DFT results

Calculations on ZrSiC$_{2}$ (R3m, rhombohedral) (at a pressure of 10 GPa) with PET-MAD-S 1.6+D3(BJ) (machine-learned potential) yield a mean atomic volume of 12.5 Å^3/atom.

With DFT-LDA, we obtain for TiVRu$_{2}$ (Fm$\bar{3}$m, cubic) a mean atomic volume of 13.3 Å^3/atom.

Calculations on CaNi2Si2 (I4/mmm) with PET-OMAD-S (machine-learned potential) yield a mean atomic volume of 14.9 Å^3/atom.

When TiAlCu2 (Fm-3m) is measured, the volume is 13.66 Å³/atom (diffraction). Calculations on TiAlCu$_{2}$ (P4mm, tetragonal) with EAM (force field) yield a mean atomic volume of 14.7 Å^3/atom.